Calculated properties

At the DFT (r2SCAN) level, Ta3Ru3Pt2 [Pmmm] shows a volume of 15.4 Å³/atom.
At the DFT (r2SCAN) level, a neutral N-site vacancy in LiCaN (lithium calcium nitride) [Pnma] (N-rich) shows a defect formation energy of 3.50 eV.
At the r²SCAN+rVV10 level, a neutral Bi-site vacancy in Bi2TiO5 (bismuth titanium oxide) [Cmc21] (Bi-rich) shows a defect formation energy of 6.21 eV.
According to DFT (r2SCAN), intermetallic Ti3Pd7 (20-1) [C2/m] has a work function of 4.29 eV.
When Se2Si (Ibam) is measured, the density is 3.65 g/cm³. At the r²SCAN+D4 level, orthorhombic Se2Si [Ibam] shows a density of 3.62 g/cm³ and an energy above competing phases of 12 meV/atom.
According to hybrid DFT (HSE06), Zn3Al2Te6 [R3] has a calculated least direct gap of 2.46 eV and a calculated band gap with spin-orbit coupling of 2.22 eV.
At the DFT (r2SCAN) level, a neutral O vacancy in BaAgO2 [Cmcm] (O-rich) shows a defect formation energy of 1.18 eV.
As measured, Lu (P63/mmc) has a shear modulus of 27.2 GPa (hcp) and a Young's modulus of 68.6 GPa (hcp, 298 K). At the r²SCAN+rVV10 level, Lu [P63/mmc] shows a shear modulus of 37 GPa and a Young's modulus of 89 GPa.
Measurements on Cu2MgS4Si (Pmn21) find a band gap of 3.2 eV (powder, UV/Vis/NIR diffuse reflectance). At the hybrid DFT (HSE06) level, Cu2MgS4Si [I-42m] shows a calculated band gap of 3.02 eV.
According to DFT (r2SCAN), Sc15RuGe32 (scandium ruthenium germanide) [Cm] has a volume of 18.2 Å³/atom.
According to derived from a search for surface states (r²SCAN), chalcopyrite CdGeP2 [I-42d] (remark: may differ on a face or cut of like energy) has a share of the crystal's semilocal gap that the face keeps of 75 %.
According to DFT (r2SCAN), half-Heusler PdSbY [F-43m] has a shear modulus of 48 GPa and a Young's modulus of 123 GPa.
According to r²SCAN+rVV10, Mg3In2Se6 (magnesium indium selenide) [R3] has a volume of 27.7 Å³/atom.
According to DFT (r2SCAN), the (10-1) surface of Li2Sr2HfSe5 (lithium strontium hafnium selenide) [C2/m] has an ionization energy of 4.77 eV.
According to DFT (r2SCAN), CuPN2 [I-42d] (no spin) has a density of 5.32 g/cm³ and a cohesive energy of 4.48 eV/atom.
At the the study of adsorption in HSE06+D4 (starting from r²SCAN's structures) level, the (0001) surface of Sn5Te6 [R-3m] shows an adsorption energy of H by HSE06+D4 of 0.56 eV.